Calculated properties

PBE predicts that Cu2GaBS4 (space group I-4, tetragonal) has a volume of 16.7 Å³ per atom.

r2SCAN predicts that Pb2Si6CGe7 (space group P3m1, trigonal) (under 1 GPa pressure) has a volume of 21.7 Å³ per atom.

SevenNet-0 (machine-learned potential) predicts that Cu2InScO4 (space group P-3m1, trigonal) has a volume of 13.6 Å³ per atom.

r2SCAN gives Ti4Co7Ge3Si3 (space group R3m, rhombohedral) ((0001) in-plane biaxial strain of -3%) a volume of 12.0 Å³ per atom.

PET-OMat-S (machine-learned potential) predicts that Y2AlN3 (space group R3) has a volume of 15.4 Å³ per atom.

PET-OMAD-S (machine-learned potential) gives Zr2HfSe6 (space group I4/mmm, tetragonal) (under 6 GPa pressure) a volume of 21.5 Å³ per atom.

MACE-MPA-0 (machine-learned potential) gives SnSiO4 (space group P2_1, monoclinic) ((100) in-plane biaxial strain of +1.6%) a volume of 18.8 Å³ per atom.

LDA predicts that PbIn2S2Te2 (space group R3m, rhombohedral) has a volume of 26.1 Å³ per atom.

r2SCAN gives Hf2Ge2PI (space group P4mm, tetragonal) a volume of 20.7 Å³ per atom.

PET-OMat-S (machine-learned potential) gives L12 YIn3 a volume of 25.3 Å³ per atom. When it is measured, the volume is 24.33 Å³/atom (diffraction).

PET-OMAD-S (machine-learned potential) predicts that 4H-carborundum has a volume of 10.4 Å³ per atom. When SiC (R3m) is measured, the volume is 10.36 Å³/atom (diffraction).

PBEsol predicts that FeCo6 (space group Cmcm, orthorhombic) has a volume of 10.9 Å³ per atom.

PET-OMat-S (machine-learned potential) gives B1 rubidium chloride a volume of 37.6 Å³ per atom. Experimentally, RbCl (Fm-3m) has a volume of 35.63 Å³/atom (diffraction).

PBE+D3(BJ) predicts that TiSSe (space group P-6m2, hexagonal) (P-6m2 configuration, 0% heteroatomic pairs) has a volume of 19.6 Å³ per atom.

PBE predicts that gamma-molybdenum monocarbide (space group P-6m2, hexagonal) has a volume of 10.4 Å³ per atom.

PET-OMat-S (machine-learned potential) predicts that HfSiC2 (space group Pm, monoclinic) has a volume of 12.5 Å³ per atom.

r2SCAN+rVV10 predicts that c-elemental silicon has a volume of 20.0 Å³ per atom. When it is measured, the volume is 20.02 Å³/atom (298 K, diffraction).

PW91 predicts that Pb5CdTe6 (space group C2/m, monoclinic) ([010] axis strained uniaxially by +4.5%) has a volume of 34.8 Å³ per atom.

PBEsol gives Ga5AlSb6 (space group P3m1, trigonal) a volume of 28.7 Å³ per atom.

PBE gives half-Heusler ScNiBi (space group F-43m, cubic) ((001) in-plane biaxial strain of -2.4%) a volume of 19.7 Å³ per atom.

LDA predicts that NiAl7 (space group I4/mmm) has a volume of 14.5 Å³ per atom.

EAM (force field) gives Co3Pt2Ni3 (space group P-4m2) a volume of 11.6 Å³ per atom.

MACE-MPA-0 (machine-learned potential) gives Sc2InGaS6 (space group P-6m2, hexagonal) a volume of 22.3 Å³ per atom.

PET-OMat-S (machine-learned potential) gives PtPdSn8 (space group C222, orthorhombic) a volume of 24.9 Å³ per atom.

PET-OMat-S (machine-learned potential) predicts that willemite-II trisilicon tetranitride (space group I-43d, cubic) has a volume of 9.8 Å³ per atom. As measured, Si3N4 (P63/m) has a volume of 10.42 Å³/atom (diffraction).

PBE predicts that pyrochlore cadmium pyrotantalate ((001) in-plane biaxial strain of +3%) has a volume of 13.6 Å³ per atom. Measurements on unstrained Cd2Ta2O7 (Fd-3m) find a volume of 12.71 Å³/atom (diffraction).

PET-OMat-S (machine-learned potential) predicts that Fe2CS (space group Pmc2_1, orthorhombic) has a volume of 10.0 Å³ per atom.

LDA gives La (space group Im-3m) (at 2 GPa) a volume of 31.6 Å³ per atom. In the lab, La (Fm-3m) at ambient pressure shows a volume of 37.03 Å³/atom (diffraction).

Vashishta (force field) predicts that silicon(IV) oxide (space group P6_522, hexagonal) has a volume of 17.8 Å³ per atom. Experiment gives SiO2 (P3121) a volume of 12.62 Å³/atom (diffraction).

r2SCAN predicts that TiTa3Mo4 (space group Cmm2) (+1% biaxial strain in the (010) plane) has a volume of 16.7 Å³ per atom.

PBEsol gives WP (space group Fm-3m) (at 2.5 GPa) a volume of 14.7 Å³ per atom. As measured, WP (Pnma) at ambient pressure has a volume of 14.39 Å³/atom (diffraction).

SevenNet-0 (machine-learned potential) gives SnGeO2Se2 (space group Cmmm) (remark: doubtful: it relaxed to a cell whose proportions differ from the given one's by over 8%) a volume of 18.1 Å³ per atom.